| formula | symmetry | case | expt. | method | result |
|---|---|---|---|---|---|
| tetragonal Al<sub>2</sub>AuCuSe<sub>4</sub> | I-4, no. 82 | - | - | r²SCAN | crystallographic density D<sub>x</sub> 5.720 g/cm³; ⟨d<sub>NN</sub>⟩ 2.431 Å; lattice constant a 5.733 Å; c-axis length 11.14 Å; average nearest-neighbor distance at the 4-coordinate Al site 2.406 Å |
| monoclinic Cd<sub>3</sub>Hg<sub>3</sub>S<sub>2</sub>Se<sub>2</sub>Te<sub>2</sub> | Cm, no. 8 | - | - | HSE12 | calculated bandgap energy 0.93 eV |
| hexagonal GaInO<sub>7</sub>Zn<sub>4</sub> | P6<sub>3</sub>/mmc, no. 194 | - | - | r²SCAN | static relative permittivity 10.2 |
| rhombohedral F<sub>6</sub>Li<sub>2</sub>MoNa | R-3, no. 148 | -3% uniaxial strain along [0001] | - | LDA | magnetization M 0.30 μB/atom |
| rhombohedral InTe | R3m, no. 160 | - | InTe (Fm-3m): volume = 29.22 Å³/atom (diffraction) | r²SCAN+D3(BJ) | volume 36.0 A^3/atom |
| HgBr | I4/mmm | - | volume = 30.00 Å³/atom (diffraction) | HSE06+D3 | volume 31.9 A^3/atom |
| orthorhombic Cu<sub>3</sub>O<sub>4</sub>Sr | Cmmm, no. 65 | -1.5% uniaxial strain along [010] | - | MACE-MPA-0 (machine-learned potential) | lowest zone-center optical phonon frequency (negative if imaginary) 84.35 cm^-1 |
| orthorhombic AlAs<sub>3</sub>In<sub>3</sub>P | Pmm2, no. 25 | at 2 GPa | - | HSE06 | lattice constant a 4.156 Å; unit-cell parameter b 4.170 Å; c-axis length 11.77 Å; crystallographic density D<sub>x</sub> 5.106 g/cm³; ⟨d<sub>NN</sub>⟩ 2.527 Å; shortest P nearest-neighbour distance 2.409 Å |
| rhombohedral BBi<sub>5</sub>Ga<sub>3</sub>In | R3m, no. 160 | on the lattice of InGa3BSb5 | - | r²SCAN | calculated bandgap energy 0.00 eV |
| YGe | P21/m | - | - | HSE06 | near-Fermi-level density of states (DOS, window half-width ≈ 0.4 eV) 0.402 states/eV per atom; frequency of the highest optical mode at Γ in the computed cell 210.9 cm^-1 |
| tetragonal NiRh<sub>5</sub> | P4/mmm, no. 123 | - | - | HSE06 | near-Fermi-level density of states (DOS, window half-width ≈ 0.2 eV) 0.842 states/eV per atom |
| trigonal O<sub>6</sub>Pd<sub>2</sub>Ti | P-31m, no. 162 | - | - | vdW-DF-cx | calculated bandgap energy 0.67 eV |